Calculated properties

compound, space group, system, measured, theory, remark, result
monoclinic Ge1 In2 O7 Si1, #8, under uniaxial strain of +0.75% in the [100] direction, -, PBEsol, -, average volume per atom 12.5 Å³ per atom
CsCuF2, R-3m, -, -, PBE+D3(BJ), doubtful, directionally averaged hole effective mass (harmonic mean) 4.389 m_e
tetragonal K2 Nb1 O6 Ta1, #99, -, -, SevenNet-0+D3(BJ) (machine-learned potential), -, formation energy -2.65 eV/atom
MgZn3O4, P3m1, -, -, r2SCAN, -, compression modulus 143 GPa
rhombohedral Al4 C2 Sn1, #160, -, -, r2SCAN, -, density of electronic states g(E) within roughly 0.2 eV on either side of the Fermi level 0.224 states/eV per atom
RhTi5Al6, P4/mmm, -, -, LDA, -, average volume per atom 15.1 Å³ per atom
trigonal Al1 B1 N2, #156, 4 GPa, -, PBEsol, -, lattice constant a 2.835 Å; unit-cell edge length c 4.651 Å; ρ 3.376 g/cm³; ⟨dNN⟩ 1.634 Å; minimum first-shell coordination distance d_min of Al 1.794 Å; distance from aluminum to the furthest atom in its first coordination sphere 1.882 Å
ZrVN2, P-6m2, -, -, PBEsol, -, density of electronic states g(E) within roughly 0.2 eV on either side of the Fermi level 0.484 states/eV per atom
trigonal Al6 N1 P3 Sb2, #156, -, -, SCAN, -, calculated band-gap energy 0.00 eV
cubic H1 Li1, #225, under uniaxial strain of -1% in the [111] direction, -, PBE, -, energy relative to the unstrained structure 0.326 meV/atom; σ_uniaxial (tensile > 0) -1.020 GPa
cubic As2 Mg3, #224, -, volume 22.70 Å³/atom (diffraction), SevenNet-0 (machine-learned potential), -, average volume per atom 24.1 Å³ per atom
tetragonal Ba2 O6 Sn1 Ti1, #123, +1% equibiaxial strain in (110), -, PBE, doubtful, directionally averaged hole effective mass (harmonic mean) 1.177 m_e
monoclinic Ba1 Sb2, #11, under uniaxial strain of -2.4% in the [001] direction, -, PET-MAD-S 1.6 (machine-learned potential), doubtful: it relaxed to a cell whose proportions differ from the given one's by over 8%, average volume per atom 35.8 Å³ per atom
tetragonal Hf1 O6 Sr2 Ti1, #123, "(001) in-plane biaxial strain of +2%, no out-of-plane cell relaxation", -, PBEsol, -, ⟨dNN⟩ 2.166 Å; minimum first-shell coordination distance d_min of O 1.983 Å; distance from oxygen to the furthest atom in its first coordination sphere 2.085 Å
Ti2PdCoSi4, Pm, at 3 GPa, -, CHGNet 0.3.0 (machine-learned potential), -, average volume per atom 13.6 Å³ per atom
CaFeF4, I4/mcm, -2.4% biaxial strain in the (001) plane, -, PBEsol, -, net magnetic moment μ 0.67 μ_B/atom
trigonal Cd1 Hg1 Se3 Zn1, #156, -, -, r2SCAN, -, average volume per atom 27.0 Å³ per atom
hexagonal Mg1 Se1 Sn1 Te1, #187, 1 GPa, -, r2SCAN+rVV10, -, average volume per atom 34.3 Å³ per atom
rhombohedral Au1 Pd1, #166, -, -, r2SCAN, -, density of electronic states g(E) within roughly 0.2 eV on either side of the Fermi level 0.578 states/eV per atom; mean carrier speed at the Fermi energy 5.523 10⁵ m/s
LiGaSSe, I212121, -, -, SevenNet-0 (machine-learned potential), -, compression modulus 35 GPa
monoclinic Ga2 In2 N3 Sb1, #6, -, -, PET-MAD-S 1.6 (machine-learned potential), -, compression modulus 96 GPa
rhombohedral Li2 Nb1 O6 Ta1, #148, -, -, MACE-MPA-0+D3(BJ) (machine-learned potential), -, isotropic shear modulus μ (Hill approximation) 96.51 GPa; VRH Young's modulus 237.5 GPa; elastic modulus C11 275.2 GPa; elastic modulus C12 61.59 GPa; elastic modulus C13 98.94 GPa; elastic modulus C33 253.2 GPa
cubic double perovskite Sr2MnMoO6, -, -, Sr2MnMoO6 (P21/c): volume 12.81 Å³/atom (diffraction), PBEsol, doubtful, average volume per atom 11.4 Å³ per atom
trigonal Au1 Cu1 Sn2, #156, -, -, PBEsol, -, average volume per atom 20.3 Å³ per atom